Q: What does RPBE give for Pd substituting for Ni in C15 HfNi2 [Fd-3m] (1 in 16)?
A: The DOS near E_F (about ±0.4 eV) is 0.771 states/eV per atom.

Q: What does GW (G0W0 from PBE) give for zinc blende InP?
A: The theoretical electronic band gap is 0.84 eV.
Measurements on InP (F-43m) find a band gap of 1.35 eV (sphalerite, at Γ).

Task: estimate the PBEsol result for CdInAlO₄ [No. 160].
Answer: formation energy per atom -1.94 eV/atom

Task: estimate the WC result for Mg2TeS [P4/mmm] (remark: doubtful: it includes the strain energy of another functional's geometry).
Answer: E_mix (ref. MgTe and MgS, both Fm-3m) 141.2 meV per atom

Task: estimate the PBE+D3(BJ) result for a two-dimensional crystal of PdTaNbS₆ [No. 8] (thickness of 2 layers).
Answer: cleavage energy 0.54 J m⁻²

Q: What does PBE give for VTaC2 [P4/mmm]?
A: The stiffness matrix element C13 is 117.1 GPa, the stiffness matrix element C33 is 686.7 GPa, the stiffness matrix element C44 is 180.8 GPa, the Poisson's ratio (Voigt–Reuss–Hill average) is 0.217, the longitudinal sound velocity v_l (polycrystalline) is 7.579 km/s and the transverse wave speed c_T in a polycrystalline solid is 4.557 km/s.

Q: What does PBEsol give for a (111) slab of MnNi₃ (film thickness ~8 Å)?
A: The total magnetic moment per atom is 1.29 Bohr magnetons per atom.

Q: What does LDA give for ThCr2Si2-type LaPd₂As₂ (100) (t_film = 10.6 Å)?
A: The DOS near E_F (about ±0.2 eV) is 0.389 states/eV per atom.

Q: What does vdW-DF-C09 give for hexagonal Lu₂O₃?
A: The average volume per atom is 12.6 A^3/atom.
When Lu2O3 (I213) is measured, the volume is 14.02 Å³/atom (diffraction).

Q: What does WC give for NaFeAs (100) [No. 129] (t_film = 7.7 Å) (remark: doubtful)?
A: The E_vac − E_F is 2.98 eV.
Measurements on NaFeAs (P4/nmm) find a work function of 2.45 eV (on the (001) face, by laser photoemission, on a cleaved crystal).

Q: What does r2SCAN give for wurtzite BAs [No. 186]?
A: The direction-averaged optical dielectric constant is 9.153 and the n_∞ (orientational average) is 3.025.
Experimentally, BAs (F-43m) has a refractive index of 3.29 (at 657 nm, Fabry-Perot interference).

Q: What does PBEsol give for ordered In₀.₅Ga₀.₅P₀.₇₅As₀.₂₅ [No. 38]?
A: The bulk modulus is 71 GPa.